BaBi6O4(PO4)4 (P-1): calculated and measured properties

### Volume
| source | value | notes |
|---|---|---|
| r2SCAN meta-GGA | 14.05 Å³/atom | calculated |
| HSE06 hybrid DFT | 14.29 Å³/atom | calculated |
| measured | 13.81 Å³/atom | 293 K, diffraction |